Simulation summary

ScGaN₂ [P3m1, no. 156] | DFT (LDA) | lowest zone-center optical phonon frequency (negative if imaginary) 147.1 1/cm
W₆PtAl [Pm-3, no. 200] | DFT-PBEsol | formation energy -0.07 eV atom⁻¹
calcite-type GaBO3 [R-3c] | HSEsol | calculated smallest direct gap 6.117 eV
tetragonal rutile stannic oxide, under biaxial strain of +3% in the (001) plane | MS2 (remark: without LO-TO splitting) | highest Γ-point phonon frequency 711 1/cm [experiment: unstrained SnO2 (P42/mnm): highest zone-centre phonon = 781 cm⁻¹ (Raman)]